Calculated properties

CoRhNi10 (I4/mmm) / DFT-PBEsol / mean atomic volume: 10.7 A^3/atom
orthorhombic Mg₂CuGaSe₄ (Ama2, orthorhombic) / PET-MAD-S 1.6 (machine-learned potential) / mean atomic volume: 24.1 A^3/atom
triclinic C₁₄H₁₄N₄O₆ (P-1, triclinic) / rVV10 / mean atomic volume: 8.8 A^3/atom [expt.: volume 9.12 Å³/atom (100 K, diffraction)]
trigonal dititanium carbide (P-3m1, trigonal) / GFN1-xTB (tight binding) / mean atomic volume: 12.7 A^3/atom
trigonal Fe₇Pd₂ (P-3m1, trigonal) / EAM (force field) / mean atomic volume: 12.3 A^3/atom
rhombohedral Mo₃Co₃Al₂ (R32, rhombohedral) / N12 / mean atomic volume: 13.1 A^3/atom
monoclinic C₆H₆BrNO (P2₁, monoclinic) / rVV10 / mean atomic volume: 10.4 A^3/atom [expt.: volume 11.13 Å³/atom (293 K, diffraction)]
monoclinic Nb₂Se₃ (P2₁/m, monoclinic), ε_biax = +2.4% in the (100) plane / MACE-MPA-0 (machine-learned potential) / mean atomic volume: 21.7 A^3/atom [expt.: unstrained Nb2Se3 (P21/m): volume 20.02 Å³/atom (diffraction)]
MgCd2Sn2Te5 (R-3m) / DFT-r2SCAN / mean atomic volume: 29.4 A^3/atom
cubic PtFe₁₅ (Pm-3m, cubic), ε_[001] = +0.5%, uniaxial / MACE-MPA-0 (machine-learned potential) / mean atomic volume: 12.2 A^3/atom
monoclinic AlAsS₂ (P2/c, monoclinic), under an applied pressure of 3 GPa / DFT-PBEsol / mean atomic volume: 18.4 A^3/atom
triclinic C₁₄H₁₆Cu₂N₈S₄ (P-1, triclinic) / CHGNet 0.3.0+D3(BJ) (machine-learned potential) / mean atomic volume: 9.9 A^3/atom [expt.: volume 11.05 Å³/atom (100 K, diffraction)]